Calculated properties

crystal, space group, case, theory, remark, result, observed
tetragonal IrFe4, "I4/m, tetragonal", uniaxial [110] strain of +1%, r2SCAN, -, volume 12.5 Å³/atom, -
trigonal Al2CuTi3, "P3m1, trigonal", -, PBEsol, -, density of states within about 0.2 eV of the Fermi energy 0.980 states/eV per atom; GH 25.49 GPa; VRH Young's modulus 71.03 GPa; elastic stiffness coefficient c11 125.8 GPa; elastic stiffness coefficient c12 106.9 GPa; elastic stiffness coefficient c13 81.64 GPa, -
cubic VAu3Te4, "P-43m, cubic", -, AK13, doubtful, ⟨ε∞⟩ 10.45; direction-averaged n(0) 3.233, -
tetragonal SnZnNa2S4, "I-42m, tetragonal", -, B3LYP, -, GH 12.55 GPa; VRH Young's modulus 33.86 GPa; elastic stiffness coefficient c11 47.04 GPa; elastic stiffness coefficient c12 36.79 GPa; elastic stiffness coefficient c13 26.53 GPa; elastic stiffness coefficient c33 62.56 GPa, -
MgTe, R3m, -1% biaxial strain in the (0001) plane, r2SCAN0, "doubtful: the k-mesh, or the interpolation on it, may be too coarse", calculated min. direct gap 4.375 eV, unstrained MgTe (F-43m): band gap = 3.6 eV
orthorhombic KCsS2, "Imm2, orthorhombic", -, r2SCAN, -, calculated min. direct gap 2.253 eV, -
cubic Cs3TeO4F, "P-43m, cubic", "(111) biaxial strain, ε = +1.5%", SevenNet-l3i5+D3(BJ) (machine-learned potential), -, ΔE vs. the undeformed cell 1.486 meV atom⁻¹; mean biaxial stress (tension positive) 0.575 GPa, -
orthorhombic CaSr2F6, "Immm, orthorhombic", -, r2SCAN, -, static dielectric constant κ 7.1, -
hexagonal Zr2S, "P63/mmc, hexagonal", uniaxial [0001] strain of -1.5%, HSE06, -, volume 20.0 Å³/atom, -
tetragonal Ag5Ti, "P4/mmm, tetragonal", -, HISS, -, calculated band gap 0.00 eV, -
orthorhombic AlZnMg, "Cmcm, orthorhombic", -, HSE06, -, calculated band gap 0.00 eV, -
V4AuSiC2, P-6m2, -, LDA, -, enthalpy of formation -0.53 eV per atom, -